* HfNbO4 (hafnium niobium oxide) [C2/m]: DFT-PBE average nearest-neighbor distance at the 6-coordinate Nb site 2.080 Å
* WS2 [Pa-3]: PET-MAD-S 1.6 (machine-learned potential) (remark: doubtful: it includes the strain energy of another functional's geometry) E_form -0.4 eV atom⁻¹; vs experiment: WS2 (C7, P63/mmc): formation enthalpy = -259.4 kJ/mol (298.15 K)
* BaTaO3 (barium tantalum oxide) [Pm-3m]: DFT-PBE electronic density of states near the Fermi level (within about 0.2 eV) 0.232 states/eV per atom
* MgIn [Pm-3m]: DFT-PBEsol mean atomic volume 23 Å³ per atom; vs experiment: MgIn (P4/mmm): volume = 23.03 Å³/atom (diffraction)
* Sn2SbTaO6 [I4/m]: HSE06@PBE calculated energy band gap 1.5 eV
* ScAuF4 (scandium gold fluoride) [R-3m]: mBJ (remark: doubtful) mh* (harmonic average over directions) 7.779 m0
* AlN (aluminum nitride) [Fm-3m]: PBE0+D3(BJ) calculated energy band gap 6.8 eV; vs experiment: AlN (P63mc): band gap = 6.0 eV (direct)
* GaIn2PSb2 [P3m1]: PET-OMat-S (machine-learned potential) E_form -0.1 eV atom⁻¹
* V2IrB2 (vanadium iridium boride) [Pnnm]: DFT-PBE mean atomic volume 10 Å³ per atom
* cubic SrF2 [Fm-3m], +2% biaxial strain in the (110) plane, other dimensions held: HSE06@PBE calculated min. direct gap 8.933 eV
* CrNbTe4, sheet: DFT-PBEsol magnetic moment 0.4 μB/atom
* ordered Ge0.1Si0.9 [I-4]: GFN1-xTB (tight binding) elastic stiffness constant C13 59.99 GPa, elastic stiffness constant C33 126.7 GPa, elastic stiffness constant C44 56.01 GPa, ν_VRH 0.267, hardness (Vickers, empirical estimate) 6.864 GPa, aggregate compressional wave velocity VP 7.666 km s⁻¹
* InGaAlSb3 (indium gallium aluminum antimonide) [P3m1], (0001)-plane biaxial strain: -3.6%: PET-OMat-S+D3(BJ) (machine-learned potential) ΔE vs. the undeformed cell 25.84 meV/atom, ⟨σ∥⟩ (tension positive) -3.860 GPa
* inverse Heusler CoTi2Si, (001)-plane biaxial strain: -2%: DFT-PBE magnetic moment 0.8 μB/atom
* HfZr2SiO8 [Pmm2]: DFT-PBE electron effective mass 0.41 m0
* RuO4 (ruthenium oxide) [C2/c], under 6 GPa pressure: r²SCAN+rVV10 mean atomic volume 12 Å³ per atom